(11$\bar{2}$0) wurtzite AlSb surface [P6$_3$mc], 10.9 Å film by HSE06@PBE -> electron affinity 3.66 eV; vs experimental value: AlSb (zincblende, F-43m): electron affinity 3.65 eV
quartz (SiO$_2$) [P3$_2$21], (0001) surface, 5.5 Å film by PBEsol -> calculated direct band gap 3.644 eV; vs experimental value: bulk SiO2 (P42/mnm): optical gap 8.75 eV (single crystal, 290 K, optical absorption threshold)
monoclinic Ni$_3$In$_2$Bi$_2$ [C2/m] by SevenNet-0 (machine-learned potential) -> Voigt–Reuss–Hill shear modulus 19.68 GPa, aggregate Young's modulus Y (VRH) 54.76 GPa
Li2CuMoWO8 [P1], neutral Li vacancy (site 1 of 2), 26-atom cell, from the pure elements by r2SCAN+rVV10 (remark: doubtful: it includes the strain energy of another functional's geometry) -> formation enthalpy 5.03 eV
(001) orthorhombic-I HfO$_2$ surface, 5.0 Å film by PBEsol -> VBM depth below vacuum 7.37 eV
Al$_8$Te$_4$SeS$_3$, neutral vacant aluminum site (site 3 of 4) in a sheet, 32-atom cell by LDA (remark: doubtful) -> work function Φ 5.08 eV
(11$\bar{2}$0) trigonal ZrTaCN surface [P3m1], 7.9 Å film by PBE -> work function Φ 3.69 eV
zinc-blende SiGe [F-43m], Sb substituting for Ge, 1 in 16 by revPBE (remark: doubtful: it includes the strain energy of another functional's geometry) -> substitution energy 1.09 eV